First-principles data

- SSeSn2 [Pmm2, orthorhombic], (001) plane strained biaxially by -1%: DFT (PBE) d_max from Sn to its first coordination shell 3.245 Å, εzz (z normal to the (001) plane) 0.879 %
- zirconium molybdenum silicide (ZrMoSi2) [Pmm2, orthorhombic]: DFT-LDA V/N 15.8 Å3/atom
- HfO4Si [Cmmm, orthorhombic]: PBEsol+U electron band mass 0.53 mₑ
- berthierite (FeSb2S4) [Pnma], +2.4% biaxial strain in the (001) plane: PBE0 calculated direct gap Eg,dir 2.568 eV
- HfS2Se2Zr [Cm, monoclinic], +2.25% [001] uniaxial strain: DFT (PBE) electron band mass 0.48 mₑ
- ScY2AlN4 [P-42m]: DFT (PBE) (remark: without LO-TO splitting) highest phonon wavenumber at q = 0 (without LO–TO splitting) 588 cm^-1
- Al2PAs [P3m1], +2% biaxial strain in the (0001) plane: MACE-MPA-0 (machine-learned potential) lowest zone-centre optic mode frequency (negative when imaginary) 98.02 cm^-1
- strontium zirconium niobium oxide (Sr2ZrNbO6) [P4/mmm, tetragonal]: r2SCAN meta-GGA (remark: doubtful: it includes the strain energy of another functional's geometry) heat of formation -3.29 eV atom⁻¹
- platinum sulfide (PtS2), isolated sheet, in-plane strain: +4%, biaxial: GFN1-xTB (tight binding) mh* (harmonic average over directions) 1.379 mₑ, E(ε) − E(0) 28.25 meV/atom, average in-plane stress (tensile positive) 2.831 N/m
- Al8AsP7 [R3m, rhombohedral]: MACE-MPA-0 (machine-learned potential) V/N 21.0 Å3/atom
- lanthanum gallium bismuth oxide (LaGaBi2O6) [R3, rhombohedral]: AM05 calculated band gap 2.52 eV
- hafnium titanium silicide (HfTiSi2) [Cmmm, orthorhombic]: DFT-LDA mean density of states in a window of roughly ±0.2 eV centred on EF 0.482 states/eV per atom
- hexagonal GaP, (0001) plane strained biaxially by +2%: HSE06@PBE calculated band gap 1.67 eV; vs experiment: GaP (P63mc): band gap = 2.19 eV (nanostructure, film, 10 K, photoluminescence excitation)
- BrCl2Cs3ILi [P4/mmm, tetragonal]: PET-OMat-S (machine-learned potential) G_VRH 5.29 GPa, VRH Young's modulus 13.75 GPa, elastic stiffness coefficient c11 21.90 GPa, elastic stiffness coefficient c12 3.15 GPa, elastic stiffness coefficient c13 5.66 GPa, elastic stiffness coefficient c33 31.95 GPa
- GaBP2 [P3m1], +0.8% biaxial strain in the (0001) plane: HSE06@PBE calculated band gap 1.11 eV
- hafnium aluminum carbide (Hf3Al3C5) [P63/mmc, hexagonal]: SevenNet-l3i5 (machine-learned potential) V/N 12.0 Å3/atom